Calculated properties

With mBEEF, we obtain for monoclinic As1 Br5 Sr4 (C2/m, No. 12) a directional harmonic mean hole mass ⟨1/mh*⟩⁻¹ of 0.983 m_e.
With r2SCAN-L, we obtain for orthorhombic C3 Si1 (Pmma, No. 51) (+1.5% biaxial strain parallel to (001)) a strain-induced change in total energy of 6.444 meV per atom and a half-trace of the in-plane stress tensor (compression negative) of 8.618 GPa.
With HSE06 hybrid DFT, we obtain for orthorhombic C3 Mg2 (Pnnm, No. 58) (-1% biaxial strain parallel to (001)) a calculated smallest direct gap of 3.710 eV, a directional harmonic mean hole mass ⟨1/mh*⟩⁻¹ of 1.187 m_e, a strain-induced change in total energy of 1.675 meV per atom and a half-trace of the in-plane stress tensor (compression negative) of -2.082 GPa.
With DSH, we obtain for hexagonal O2 Si1 (P6322, No. 182) (uniaxial strain ∥ [11-20]: -1.6%) a calculated smallest direct gap of 10.64 eV and a median optical transition energy of 19.32 eV. As measured, unstrained O2 Si1 (P42/mnm) has an optical gap of 8.75 eV (single crystal, 290 K, optical absorption threshold).
With PBEsol+DMFT, we obtain for cubic Al1 Fe3 (Fm-3m, No. 225) (+1.5% axial strain along [110] at fixed cross-section) a largest long-lived d-shell local moment in the paramagnetic state of 2.215 μ_B and an instantaneous d-shell moment (maximum over sites) of 2.543 μ_B.
Calculations on monoclinic Ba3 Bi4 Sc2 (C2/m, No. 12) (+1.5% biaxial strain parallel to (100)) with GW (G0W0@PBE) yield a calculated electronic band gap of 1.07 eV.
With r2SCAN meta-GGA, we obtain for FrAgCu2S2 (C2/c) (P-1 order) an average volume per atom of 29.7 Å^3/atom.
With DFT (PBEsol), we obtain for Mg2SiTe4 (I-42m) a conduction-band effective mass of 0.62 m_e.
With AM05, we obtain for Fe3Sn (P63/mmc) a calculated electronic band gap of 0.00 eV.
With HSE06 hybrid DFT, we obtain for monoclinic Hg2 Mg1 Pb3 Te6 (C2, No. 5) a calculated smallest direct gap of 1.617 eV.
Calculations on hexagonal Al6 Ga2 Mn1 (P-62m, No. 189) (67% unlike-species pairs, P-62m ordering) with DFT-LDA (remark: not the ground state; doubtful) yield a DOS near EF (about ±0.4 eV) of 0.448 states/eV per atom.
Calculations on MnFeCo3Ni3 (C2/m) with DFT (PBEsol) yield an E_form of -0.01 eV per atom.